formula, space group, case, theory, remark, result, experimental value
Bi1 Sb5 Se9, -, nanosheet, WC, -, E_vac − E_VBM 5.55 eV, -
zinc-blende carborundum, -, -, DFT (PBEsol), -, relative energy vs. the R3m polymorph 0.18 meV atom⁻¹, -
Ba2ZrPbO6, Fm-3m, -, GLLB-SC, -, theoretical band-gap energy 3.85 eV, -
Ga2 In1 O6 Sc1, "P3̄m1, #164", -3% biaxial strain in the (10-10) plane, GW (G0W0@PBE), -, theoretical band-gap energy 3.81 eV, -
Hf3SnSe2S6, -, "sheet, +3% biaxial strain in its plane", DFT (PBE), -, "strain energy 17.58 meV atom⁻¹; average in-plane stress σ_2D (+ tensile, − compressive) 2.206 N/m", -
NiZnAl2, P21/m, -1% biaxial strain in the (010) plane, PET-OMat-S (machine-learned potential), -, strain energy 1.644 meV atom⁻¹; mean biaxial stress (tension positive) -1.740 GPa, -
W2Mo2S7Se, Pm, -1% uniaxial strain along [010], PBE+D3(BJ), -, electron effective mass 0.60 m_0, -
Nb3 Zr1, "Cmmm, #65", -2.4% biaxial strain in the (001) plane, ADP (force field), doubtful: it relaxed to a cell whose proportions differ from the given one's by over 8%, V/N 18.5 Å³ per atom, -
Ge1 Ni1 Pt3 Si3, "Pm, #6", -, WC, doubtful: it includes the strain energy of another functional's geometry, enthalpy of formation -0.61 eV atom⁻¹, -
Li1 O8 S2 Y1, "Amm2, #38", -, MACE-MPA-0 (machine-learned potential), without LO-TO splitting, highest phonon wavenumber at q = 0 (without LO–TO splitting) 1130 cm-1, -
rock-salt stannous selenide, "Fm3̄m, #225", -, DFT-LDA, -, lattice parameter a 5.888 Å; ρ_calc 6.431 g/cm3; nearest-neighbor distance averaged over all atoms 2.944 Å, "a = 6.02 Å (halite, 298 K); SnSe (Pnma): density = 6.179 g/cm³ (273 K)"
C4 Pb1 Si4 Sn1, "P3m1, #156", -, DFT (r2SCAN), doubtful: it includes the strain energy of another functional's geometry, enthalpy of formation 0.25 eV atom⁻¹, -
BaSrZr2O6, Fm-3m, -0.8% biaxial strain in the (001) plane, PET-OMAD-S+D3(BJ) (machine-learned potential), -, V/N 13.9 Å³ per atom, -
Fe1 La2 O6 Ti1, "Fm3̄m, #225", -, DFT (r2SCAN), -, total magnetic moment per atom 0.40 μ_B/atom, -
O8 P1 V1 Y2, "I4̄m2, #119", -2% biaxial strain in the (001) plane, DFT (PBEsol), -, V/N 12.2 Å³ per atom, -
RuCoAl2, Fm-3m, -, DFT (r2SCAN), -, density of electronic states g(E) within roughly 0.2 eV on either side of the Fermi level 0.372 states/eV per atom; mean carrier speed at the Fermi energy 6.170 10⁵ m/s, -
C1 S2 Ti2, "I4/mmm, #139", on the lattice of Hf2CS2, DFT (r2SCAN), doubtful, density of electronic states g(E) within roughly 0.2 eV on either side of the Fermi level 0.278 states/eV per atom, -
S1 Se1 Sn1, "P3̄m1, #164", -, PBE+D3(BJ), doubtful, average high-frequency dielectric constant 10.31, -
Be3 Na2 S4, "P6̄m2, #187", -1.2% biaxial strain in the (0001) plane, PET-OMat-S (machine-learned potential), -, strain energy 2.983 meV atom⁻¹; mean biaxial stress (tension positive) -1.962 GPa, -
HfS3, P21/m, "-3% uniaxial strain along [001], other dimensions held", HSE06@PBE, -, theoretical minimum vertical band gap 1.982 eV, "HfS3 (monoclinic ZrSe3-type, P21/m): smallest direct gap = 2.3 eV (nanostructure, UV-vis-NIR absorption)"
Ag1 P1 S2, "R3̄, #148", -, DFT (PBE), doubtful: it includes the strain energy of another functional's geometry, enthalpy of formation -0.13 eV atom⁻¹, -
N2 W1 Zr1, "P6̄, #174", -2% biaxial strain in the (0001) plane, DFT (PBEsol), -, V/N 11.2 Å³ per atom, -
Ca1 F4 Mn1, "I4/mcm, #140", +2.4% biaxial strain in the (001) plane, DFT (PBE), -, total magnetic moment per atom 0.83 μ_B/atom, -
ordered Hf₀.₅Zr₀.₅Se₂, -, "nanosheet, +1.2% uniaxial strain in its plane, at right angles to a shortest lattice vector", MACE-MPA-0+D3(BJ) (machine-learned potential), -, strain energy 1.194 meV atom⁻¹; uniaxial stress (tension positive) 0.768 N/m, -
Ge1 Si1 Sn1, "P3m1, #156", -2% uniaxial strain along [11-20], PBE+D3(BJ), -, density of electronic states g(E) within roughly 0.2 eV on either side of the Fermi level 0.042 states/eV per atom; strain energy 3.046 meV atom⁻¹; uniaxial stress (tension positive) -1.894 GPa, -
HgMgS2, P3m1, -, DFT (PBEsol), -, V/N 24.0 Å³ per atom, -
Br1 Pb1 S2 Sb1, "C2/m, #12", -1% uniaxial strain along [100], SevenNet-l3i5 (machine-learned potential), -, strain energy 0.275 meV atom⁻¹; uniaxial stress (tension positive) -0.294 GPa, -
ordered Mg₀.₅Zn₀.₅O, "P3m1, #156", -, DFT (PBE), -, electron effective mass 0.28 m_0, -
Ni2PAsS2, P21, +2% biaxial strain in the (001) plane, PET-OMat-S (machine-learned potential), -, V/N 15.3 Å³ per atom, -
rock-salt potassium fluoride, -, +2% uniaxial strain along [001], revPBE+D3(BJ), -, electron effective mass 0.56 m_0, -
Nb2WCN2, P3m1, -, DFT (PBE), -, density of electronic states g(E) within roughly 0.2 eV on either side of the Fermi level 0.189 states/eV per atom, -
ordered AlP₀.₂₅Sb₀.₇₅, "Cmmm, #65", -, DFT (r2SCAN), -, V/N 20.3 Å³ per atom, -